First-principles data

r²SCAN predicts that Fe3Pt (space group P63/mmc) has a density of states within about 0.4 eV of the Fermi level of 0.792 states/eV per atom, a spin polarisation near the Fermi level of -65.43 % and a largest spin moment on one atom of 3.075 μB. In experiments on Fe3Pt (Pm-3m), the ordered moment is 2.7 μB (for Fe).
GGA-PBEsol predicts that Ge substituting for Si in TaNiSi (space group R-3m) (1 in 8) has a substitution energy of 0.47 eV.
r2SCAN+SOC gives the (110) surface of Y<sub>4</sub>CuIn (space group #11) (8.3 Å film) (remark: doubtful: it includes the strain energy of another functional's geometry) a surface energy of 1.12 J/m².
LDA gives TaCoNiAl (space group #216) a calculated band gap of 0.00 eV.
GAM gives Ag2AuCu5 (space group Cmmm) a volume of 15.1 Å³ per atom.
HSE06 predicts that neutral selenium on the palladium site in K<sub>2</sub>PdSe<sub>2</sub> (space group #71) (35-atom cell, from the pure elements) has a formation energy of 1.28 eV.
r²SCAN predicts that MgRhPdZn (space group #216) has a density of states within about 0.2 eV of the Fermi level of 0.294 states/eV per atom and a mean Fermi velocity of 6.938 10⁵ m/s.
PBEsol+DMFT predicts that N substituting for O (2-fold site) in Ni2V2O7 (space group C2/m) (1 in 21) has a largest lasting moment of a d shell in the paramagnet of 1.854 μB and a largest instantaneous moment of a d shell of 1.900 μB.
HISS predicts that Ba<sub>5</sub>Mg (space group #123) has a density of states within about 0.2 eV of the Fermi level of 1.268 states/eV per atom.
vdW-DF3-opt2 predicts that a neutral ruthenium interstitial in BaRu<sub>2</sub>Ge<sub>2</sub> (space group #70) (30-atom cell, from the pure elements) (remark: doubtful: it includes the strain energy of another functional's geometry) has a formation energy of 2.60 eV.
GGA-PBEsol predicts that the (100) surface of MgPb2Sn2Se5 (space group Imm2) (8.3 Å film) has an electron affinity of 3.63 eV.
GW (G0W0@r2SCAN) gives a neutral germanium vacancy in YAlGe<sub>2</sub>O<sub>7</sub> (space group #5) (33-atom cell) a calculated widest gap near the Fermi level of 2.138 eV and a calculated gap between filled and empty levels of 2.002 eV.
HSE06 gives neutral selenium on the molybdenum site (next to 2 S, 2 Se and 2 Te) in Mo<sub>4</sub>SSe<sub>3</sub>Te<sub>4</sub> (space group #1) (24-atom cell, from the pure elements) (remark: doubtful: it includes the strain energy of another functional's geometry) a formation energy of 4.79 eV.
SevenNet-l3i5 (machine-learned potential) gives VPd<sub>7</sub> (space group #139) a bulk modulus of 161 GPa.
r2SCAN+D4 predicts that Rb<sub>2</sub>TeO<sub>2</sub>F<sub>4</sub> (space group #12) has a formation energy of -2.27 eV per atom.
r2SCAN+D4 gives substitutional carbon on the nitrogen site (site 2 of 2) in B<sub>5</sub>N<sub>3</sub>P<sub>2</sub> (space group #44) (1 in 21) (remark: doubtful: the cell isn't fully relaxed) a substitution energy of 1.24 eV.
HSE06 predicts that a 2D sheet of TaMoS<sub>3</sub>Te (space group #10) (3 layers) has a calculated band gap of 0.00 eV.
rVV10 predicts that a sheet of Mo2VSe6 (space group Cm) (2 layers) has a calculated band gap of 0.00 eV.
LDA predicts that the (110) surface of PtAu<sub>4</sub>Ag (space group #36) (8.4 Å film) (remark: doubtful) has a density of states within about 0.2 eV of the Fermi level of 0.465 states/eV per atom.
HSE06+D3(BJ) gives substitutional tin on the antimony site (next to 6 Se) in ScSbSe<sub>2</sub>Te (space group #1) (1 in 6) a calculated gap between filled and empty levels of 0.000 eV.
vdW-DF-cx predicts that B2 FeAl has a density of states within about 0.4 eV of the Fermi level of 1.167 states/eV per atom, a spin polarisation near the Fermi level of -56.44 % and a largest spin moment on one atom of 0.699 μB. Measurements on it find an ordered moment of 0 μB (for Fe).
GGA-PBEsol predicts that a thin (101)-oriented layer of Co<sub>3</sub>Ni<sub>2</sub>Al<sub>5</sub> (about 11 Å thick ({510} on the underlying cubic axes), with Si for the outermost Al) has a calculated band gap of 0.00 eV.
PBEsol+D4 gives the (100) surface of UBiTe (space group #129) (4.3 Å film) a work function of 4.29 eV.
HSE06 predicts that the (010) surface of MgCd<sub>2</sub>STe<sub>2</sub> (space group #8) (8.8 Å film) has a surface energy of 0.28 J/m².
optB86b-vdW gives Ag substituting for Hg in Mg2HgSe3 (space group Cc) (1 in 6) (remark: doubtful: it includes the strain energy of another functional's geometry) a substitution energy of 1.08 eV.
HSE06 predicts that a neutral barium vacancy in Ba<sub>2</sub>AuInO<sub>4</sub> (space group #123) (32-atom cell) has a calculated widest gap near the Fermi level of 2.501 eV, a calculated gap between filled and empty levels of 0.061 eV, a net spin moment of the cell of 2 μB and a largest spin moment on one atom of 0.190 μB.
r²SCAN gives Mn substituting for Ag in AgInSe2 (space group R-3m) (25% Mn) (remark: doubtful: the moment doesn't fit the electron count, so bands are partly filled on this k-mesh) a net spin moment of the cell of 4.959 μB and a largest spin moment on one atom of 4.574 μB.
GGA-PBEsol gives Ba<sub>3</sub>SrIr<sub>2</sub>O<sub>9</sub> (space group #164) a formation energy of -1.95 eV per atom.
GGA-PBEsol gives a neutral palladium vacancy (site 3 of 5) in ZrPd<sub>14</sub>Au (space group #123) (32-atom cell, from the pure elements) a formation energy of 1.72 eV.
vdW-DF-cx gives V5S4 (space group I4/m) a density of states within about 0.4 eV of the Fermi level of 0.607 states/eV per atom.
r²SCAN gives Cd3ZnSe2Te2 (space group R3m) a lattice constant a of 4.407 Å and a lattice constant c of 43.27 Å.
GGA-PBEsol gives a thin (010)-oriented layer of Hf<sub>4</sub>O (about 14 Å thick, with Zr for the outermost Hf) a work function of 3.34 eV.